| Formula | Space group | Case | Functional | Remark | Result | measured |
|---|---|---|---|---|---|---|
| orthorhombic GeNi2Si | Pmc2_1, no. 26 | - | SevenNet-0 (machine-learned potential) | - | formation enthalpy -0.40 eV/atom | - |
| wurtzite SeZn | P6_3mc, no. 186 | (10-10) surface plane, thickness t = 10.3 Å | HSE06@PBE | - | calculated E_gap 2.74 eV | bulk SeZn (wurtzite, P63mc): band gap = 2.8 eV |
| α-Zr | P6_3/mmc, no. 194 | - | DFT-PBEsol | - | V/N 22.5 Å³ per atom | volume = 23.28 Å³/atom (diffraction) |
| monoclinic Si4TaTi | P2/c, no. 13 | - | PET-OMAD-S (machine-learned potential) | - | formation enthalpy -0.63 eV/atom | - |
| monoclinic Ga3In2N5 | C2, no. 5 | - | PET-MAD-S 1.6 (machine-learned potential) | - | formation enthalpy -0.42 eV/atom | - |
| C2GeTi3 MAX phase | - | Sn-on-Ge substitution, Sn doping level: 25% | DFT-PBE | - | density of states within about 0.4 eV of the Fermi energy 0.307 states/eV per atom | - |
| tetragonal AsBeLi | P4/nmm, no. 129 | - | r2SCAN+D3(BJ) | doubtful: it includes the strain energy of another functional's geometry | formation enthalpy -0.58 eV/atom | - |
| orthorhombic HfNi3Sn3Zr2 | Imm2, no. 44 | - | GW (G₀W₀@PBE) | - | calculated E_gap 0.81 eV | - |
| cubic Ca2O6TiZr | Fm-3m, no. 225 | - | GW (G₀W₀@PBE) | - | calculated E_gap 4.07 eV | - |
| monoclinic Mo2SSe3 | P2_1/m, no. 11 | - | PBE+D3(BJ) | - | length of lattice vector a 5.613 angstrom; unit cell dimension b 3.243 angstrom; c-axis length 12.60 angstrom; ρ 6.673 g/cm3; nearest-neighbor distance averaged over all atoms 2.463 angstrom; lattice parameter β (conventional cell) 90.44 deg | - |
| Mo4S3SeTe4 | - | isolated sheet | DFT-PBEsol | doubtful: the cell and its end members may not have kept one structure | mixing enthalpy ΔH_mix with respect to MoSTe and MoSeTe in the same 2D structure -2.068 meV per atom | - |
| CoNiSi4 | R-3m | (11-20) surface, 5.7 Å film | DFT-PBEsol | doubtful | density of states within about 0.2 eV of the Fermi energy 0.577 states/eV per atom | - |
| cubic BN | F-43m, no. 216 | (110) surface plane, thickness t = 15.3 Å | DFT-r2SCAN | - | EA 3.79 eV | BN (cubic, F-43m): electron affinity = -0.3 eV |
| tetragonal MgO6Sr2W | - | - | SevenNet-0 (machine-learned potential) | - | V/N 12.9 Å³ per atom | - |
| trigonal Ag2In3 | P-3m1, no. 164 | (0001) surface plane, thickness t = 5.8 Å | r2SCAN+D4 | doubtful | density of states within about 0.2 eV of the Fermi energy 0.238 states/eV per atom | - |
| tetragonal LiPS4Zn | I-4, no. 82 | - | DFT-PBEsol | - | formation enthalpy -0.69 eV/atom | - |